DFT results

With GGA-PBEsol, we obtain for Pd$_3$Cu$_3$Si$_2$ (palladium copper silicide) [Pmmm] a density of 9.194 g/cm³, a mean distance to the nearest neighbour of 2.575 Å, a lattice constant a of 3.579 Å, a lattice constant b of 3.721 Å, a lattice constant c of 7.676 Å and a mean distance from the Cu site to its 12 nearest neighbours of 2.622 Å.
With r²SCAN, we obtain for α-WP$_2$ a volume of 15 Å³ per atom. Measurements on it find a volume of 14.60 Å³/atom (diffraction).
With GGA-PBEsol, we obtain for Co$_3$Fe$_2$ intermetallic [C2/m] a net magnetic moment of 1.9 μB per atom.
With GGA-PBEsol, we obtain for Ag$_3$CdNiSe$_4$ (silver cadmium nickel selenide) [P-43m] (alternating spin-up and spin-down (110) planes) (remark: doubtful: it includes the strain energy of another functional's geometry) an energy relative to the ferromagnetic start of 1.12 meV per Ni atom.
With MACE-MPA-0 (machine-learned potential), we obtain for InCuAl$_2$O$_4$ (indium copper aluminum oxide) [P-6m2] (remark: without LO-TO splitting) a highest zone-center phonon frequency of 723 cm⁻¹.
Calculations on a two-dimensional crystal of SnHfSe$_2$S$_2$ (+1.6% in-plane uniaxial strain perpendicular to the shortest lattice vector) with HSE yield a calculated smallest direct gap of 1.091 eV.
Calculations on SnSi$_2$ (tin silicide) [I4$_1$/amd] with LDA yield a volume of 19 Å³ per atom.
With GGA-PBE, we obtain for a two-dimensional crystal of HfVS$_4$ (hafnium vanadium sulfide) (biaxially strained in plane by +1%) a calculated band gap of 0.0 eV.